Computed values

compound, symmetry, case, lab value, theory, volume per atom [A^3/atom]
Pb2TeS, R-3m, -, -, DFT-PBEsol, 29.2
BaMn2HfO6, R3, -, -, DFT-PBE, 12.8
cubic Zr3Al, Pm-3m, -, volume 21.18 Å³/atom (diffraction), PET-OMat-S (machine-learned potential), 21.0
Be3VO4, Pm-3m, -, -, CHGNet 0.3.0 (machine-learned potential), 8.1
trigonal PbZnSe2, P3m1, -, -, PET-OMAD-S (machine-learned potential), 29.1
tetragonal ordered Cd0.2Zn0.8Te, I-4m2, -, -, DFT-PBE, 30.8
3R-ScCuO2, -, [0001] axis strained uniaxially by +2.4%, unstrained ScCuO2 (R-3m): volume 12.75 Å³/atom (diffraction), DFT-PBEsol, 12.7
BaCaTi2O6, Fm-3m, +0.75% biaxial strain in the (111) plane, -, SevenNet-0 (machine-learned potential), 12.6
tetragonal potassium tetrafluoroindate, I-4m2, -, -, PET-MAD-S 1.6+D3(BJ) (machine-learned potential), 16.4
rhombohedral BaSnTe2, R-3m, -, -, MACE-MPA-0 (machine-learned potential), 38.4
hexagonal Sc2AlP3, P-6m2, -, -, DFT-r2SCAN, 18.3
Pb2ZrTiO6, Pmm2, -, -, DFT-PBEsol, 13.6
beta-LiAl, Fd-3m, -, -, DFT-PBE, 16.1
tetragonal LaYAl2O6, P4/mmm, -, -, MACE-MPA-0+D3(BJ) (machine-learned potential), 10.5
monoclinic ordered In0.5Ga0.5N, Cm, -, -, SevenNet-l3i5 (machine-learned potential), 13.8
tetragonal Ti4Co5Ni, P4/mmm, [100] axis strained uniaxially by +0.8%, -, DFT-PBE, 12.7
chalcopyrite zinc germanium arsenide, I-42d, -1.5% (110) biaxial strain, unstrained ZnGeAs2 (I-42d): volume 22.40 Å³/atom (diffraction), DFT-PBEsol, 22.0
simple cubic silicon, -, -, Si (Fd-3m): volume 20.02 Å³/atom (diffraction), DFT-PBEsol, 15.9
tetragonal ordered PbSe0.5Te0.5, P-4m2, -, -, DFT-PBEsol, 42.4
orthorhombic Ni2AlAs, Pmn2_1, +0.8% (001) biaxial strain, -, DFT (LDA), 12.7
PtNi3, C2/m, -, -, DFT-PBE, 12.3
tetragonal strontium carbide, -, -, volume 19.09 Å³/atom (diffraction), DFT-PBE, 19.3
monoclinic Nb2WHfO8, C2/m, -, -, DFT-r2SCAN, 11.8
monoclinic Pt2AgCu3, Pm, -, -, RPBE, 14.7
trigonal Mo5TiN6, P-3m1, -, -, SevenNet-l3i5 (machine-learned potential), 10.2
Co3NiAl4, Im-3m, -, -, PET-OMat-S (machine-learned potential), 11.7
orthorhombic ordered Hf0.6Zr0.4N, Immm, [010] axis strained uniaxially by -4.5%, -, PET-OMAD-S (machine-learned potential), 11.2
hexagonal Sr2Co5Cd5, P-6m2, -, -, DFT-PBE, 20.3
In2GaBAs4, I-4, -, -, PET-OMat-S (machine-learned potential), 23.3
trigonal MgCdZn2S4, P3m1, -, -, PET-OMAD-S (machine-learned potential), 21.4
tetragonal PbSnF2Br2, P4mm, -, -, PET-MAD-S 1.6 (machine-learned potential), 22.0
tetragonal HfSnTe4, I-4, +1.2% (001) biaxial strain, -, CHGNet 0.3.0 (machine-learned potential), 41.9